DFT results

HSE06+D3 predicts that Ga2TeSe (P-3m1) (at 8 GPa) has a theoretical E_g^dir of 1.330 eV. When GaTe0.5Se0.5 (alloy, monoclinic, C2/m) is measured, the band gap is 1.8 eV (nanostructure, photoluminescence).